DFT results

| formula | symmetry | system | functional | remark | result | observed |
|---|---|---|---|---|---|---|
| MgNbZnNi | F-43m | - | PBEsol | - | room-temperature resistivity 50.8 micro-ohm cm | - |
| orthorhombic Ga2 N1 Sb1 | Pmc2₁, No. 26 | at 8 GPa | HSE06 | - | density of states within about 0.2 eV of the Fermi energy 0.122 states/eV per atom | - |
| cubic CuTiF₆ (copper(II) hexafluorotitanate) | Fm3̄m, No. 225 | - | SevenNet-0 (machine-learned potential) | without LO-TO splitting | highest phonon wavenumber at q = 0 (without LO–TO splitting) 616 cm-1 | - |
| NiAu2Zn | Fm-3m | - | HSE06 | - | density of states within about 0.2 eV of the Fermi energy 0.342 states/eV per atom; mean magnitude of the group velocity on the Fermi surface 10.34 10⁵ m/s; Voigt–Reuss–Hill shear modulus 24.71 GPa; aggregate Young's modulus Y (VRH) 70.28 GPa; elastic constant C11 150.9 GPa; elastic constant C12 149.6 GPa | - |
| monoclinic Ca6 S1 Se3 Te2 | C2/m, No. 12 | - | MS1 | - | heat of formation -2.00 eV per atom | - |
| orthorhombic Al2 As3 Ga1 | C222₁, No. 20 | on the lattice of GaAl2P3 | GW (G0W0 from PBE) | - | calculated min. direct gap 1.650 eV | - |
| hexagonal Mn3Ge | P63/mmc | +2.4% biaxial strain in the (11-20) plane | HSE06 | - | atomic volume 17.0 A^3/atom | - |
| tetragonal Rh1 Ta5 | P4/mmm, No. 123 | -1% biaxial strain in the (001) plane | PBEsol | - | atomic volume 16.8 A^3/atom | - |
| tetragonal Pt2 Sr1 Zr2 | I4/mmm, No. 139 | - | PET-OMat-S (machine-learned potential) | - | atomic volume 24.2 A^3/atom | - |
| MgSnTe2 | R-3m | at 1 GPa | PBEsol | without LO-TO splitting | highest phonon wavenumber at q = 0 (without LO–TO splitting) 251 cm-1 | - |
| monoclinic Br2 I2 In1 Pb1 Tl1 | Cm, No. 8 | - | r²SCAN | - | heat of formation -0.93 eV per atom | - |
| orthorhombic AgInS₂ (silver indium disulfide) | Pmn2₁, No. 31 | - | MS0 | - | heat of formation -0.37 eV per atom | - |
| HfPd2Mg | P63/mmc | - | HSE06 | - | density of states within about 0.2 eV of the Fermi energy 0.525 states/eV per atom | - |
| tetragonal C1 Cu2 Ru2 Y1 | P4/mmm, No. 123 | - | HSE06 | - | atomic volume 14.4 A^3/atom | - |
| TiPdPtIn | F-43m | - | PET-OMat-S (machine-learned potential) | - | lowest ω_opt(Γ) (< 0 if imaginary) 59.14 cm-1 | - |
| orthorhombic Cd2 Hg2 Te5 Zn1 | Imm2, No. 44 | - | PBEsol | - | Voigt–Reuss–Hill shear modulus 15.41 GPa; aggregate Young's modulus Y (VRH) 41.30 GPa; Poisson's ratio (Voigt–Reuss–Hill average) 0.340; isotropic aggregate VP 3.083 km/s; S-wave velocity of the polycrystalline material 1.517 km/s; Debye temperature from elastic constants 158.2 K | - |
| tetragonal Al1 Ga3 P4 | P4̄m2, No. 115 | -1.5% biaxial strain in the (001) plane | r²SCAN | - | unit cell dimension a 3.803 Å; lattice constant c 11.04 Å; mass density 3.745 g cm⁻³; average nearest-neighbor distance ⟨dNN⟩ 2.349 Å; shortest P–neighbor distance in the first coordination shell 2.347 Å; longest P–neighbour distance in the first coordination sphere 2.351 Å | - |
| In2Ga2Al3As7 | R3m | - | PET-OMat-S (machine-learned potential) | without LO-TO splitting | highest phonon wavenumber at q = 0 (without LO–TO splitting) 361 cm-1 | - |
| cubic Ag1 Na2 Sn1 | F4̄3m, No. 216 | - | LDA | - | atomic volume 20.5 A^3/atom | - |
| monoclinic Br1 Ca4 Cl1 H6 | C2/m, No. 12 | +1.5% biaxial strain in the (010) plane | r²SCAN | - | lowest ω_opt(Γ) (< 0 if imaginary) 92.19 cm-1; orientationally averaged electronic relative permittivity εr,∞ 4.219; static refractive index n(0) averaged over directions 2.054 | - |
| monoclinic Bi1 Ge1 O5 Sb1 | Cm, No. 8 | +2.4% uniaxial strain along [001] | r²SCAN | - | unit cell dimension a 5.395 Å; cell length b 15.79 Å; lattice constant c 5.559 Å; mass density 6.779 g cm⁻³; average nearest-neighbor distance ⟨dNN⟩ 1.903 Å; shortest Ge–neighbor distance in the first coordination shell 1.732 Å | - |
| monoclinic N5 P1 Sr9 | Cm, No. 8 | - | PET-OMat-S (machine-learned potential) | - | Voigt–Reuss–Hill shear modulus 17.73 GPa; aggregate Young's modulus Y (VRH) 46.23 GPa; frequency of the highest optical mode at Γ in the computed cell 447.7 cm-1; mixing enthalpy with respect to C2/m Sr₃N₂ and C2/m Sr₃P₂ 21.12 meV/atom; Poisson's ratio (Voigt–Reuss–Hill average) 0.304; isotropic aggregate VP 3.916 km/s | - |
| hcp vanadium metal | P6₃/mmc, No. 194 | - | LDA | - | atomic volume 12.9 A^3/atom | V (Im-3m): volume 13.85 Å³/atom (300 K, diffraction) |
| trigonal Al3 In1 N4 | P3m1, No. 156 | - | PBEsol on HSE06 bands+SOC | - | μh in the basal plane at 300 K 37.22 cm²/Vs; c-axis hole mobility at 300 K 0.015 cm²/Vs; average hole mobility in the strained plane at 300 K 37.22 cm²/Vs; hole mobility perpendicular to the strained plane at 300 K 0.015 cm²/Vs | - |
| Y3In | P4/mmm | - | LDA | - | lowest ω_opt(Γ) (< 0 if imaginary) 93.58 cm-1 | - |
| rhombohedral Ag3 S1 Se3 Ta1 | R3m, No. 160 | - | LDA | - | atomic volume 26.6 A^3/atom | - |
| monoclinic C4 Ge1 Si5 | Cm, No. 8 | - | r²SCAN | - | heat of formation -0.03 eV per atom | - |
| monoclinic Ba2 Ga4 S3 Se1 Te4 | Pm, No. 6 | - | PBEsol | - | heat of formation -0.95 eV per atom | - |
| tetragonal Br1 Cl5 Cs2 Ge1 | I4mm, No. 107 | -0.8% uniaxial strain along [110] | HISS | - | lowest ω_opt(Γ) (< 0 if imaginary) 41.76 cm-1 | - |
| monoclinic Ca5 S3 Se1 Te1 | Cm, No. 8 | - | RS-DDH | - | calculated min. direct gap 3.764 eV | - |
| tetragonal Bi1 Li1 Pb1 | P4/nmm, No. 129 | - | PET-OMAD-S+D3(BJ) (machine-learned potential) | without LO-TO splitting | highest phonon wavenumber at q = 0 (without LO–TO splitting) 299 cm-1 | - |
| tetragonal Ca3 K1 Sr2 | P4/mmm, No. 123 | - | PBEsol | - | mass density 1.924 g cm⁻³; average nearest-neighbor distance ⟨dNN⟩ 4.010 Å; unit cell dimension a 4.011 Å; lattice constant c 17.95 Å; K-site bond length averaged over the 14 nearest neighbours 4.438 Å | - |